compound & space group & case & expt. & method & remark & result \\
\hline
WSeTe & - & nanosheet & - & PW91 & - & electronic DOS in a window of about ±0.2 eV centered on the Fermi energy 0.253 states/eV per atom \\
ordered NbAs$_{0.25}$P$_{0.75}$ & C2 & biaxially strained by +1.5% in the (010) plane & - & r²SCAN & doubtful & electronic DOS in a window of about ±0.2 eV centered on the Fermi energy 0.106 states/eV per atom \\
rhombohedral Sb & R-3m & - & - & PBE+D3 & doubtful & electronic DOS in a window of about ±0.2 eV centered on the Fermi energy 0.060 states/eV per atom; relative total energy (Pm$\bar{3}$m phase taken as zero) -63.59 meV atom⁻¹ \\
SrCaNb2O6 & P4/mmm & - & - & PW91 & - & electronic DOS in a window of about ±0.2 eV centered on the Fermi energy 0.258 states/eV per atom \\
WC-type NbN & - & - & - & PBEsol+SOC & - & electronic DOS in a window of about ±0.2 eV centered on the Fermi energy 0.119 states/eV per atom \\
Li$_{4}$AgInPb$_{2}$ & R$\bar{3}$m & - & - & TPSS & - & electronic DOS in a window of about ±0.2 eV centered on the Fermi energy 0.320 states/eV per atom \\
α-Sn & - & - & C11 = 69 GPa (cubic, single crystal), C12 = 29.3 GPa (gray tin), C44 = 36.2 GPa (inelastic neutron scattering); Sn (tetragonal, I41/amd): shear modulus = 20.4 GPa (polycrystal); Sn (β (tetragonal), I41/amd): Young's modulus = 44 GPa & WC & - & electronic DOS in a window of about ±0.2 eV centered on the Fermi energy 0.069 states/eV per atom; G$_{H}$ 21.79 GPa; Young's modulus (Voigt–Reuss–Hill average) 55.78 GPa; elastic stiffness coefficient c$_{11}$ 62.58 GPa; elastic stiffness coefficient c$_{12}$ 31.98 GPa; elastic stiffness coefficient c$_{44}$ 27.62 GPa \\
Li$_{2}$LuIn & Fm$\bar{3}$m & - & - & LDA & - & electronic DOS in a window of about ±0.2 eV centered on the Fermi energy 0.225 states/eV per atom; ⟨v$_{F}$⟩ 3.885 10⁵ m/s \\